DFT results

IrO2 in P4_2/mnm, no. 136, under biaxial strain of +2.4% in the (001) plane / DFT-PBEsol / lattice constant a 4.579 Å / lattice constant c 3.104 Å / density 11.44 g/cm³ / mean distance to the nearest neighbour 1.982 Å / shortest distance from O to its first shell of neighbours 1.982 Å / longest distance from O to its first shell of neighbours 1.996 Å; vs experiment: unstrained IrO2 (P42/mnm): a = 4.498, c = 3.154 Å (powder, X-ray diffraction peak positions), density = 11.7 g/cm³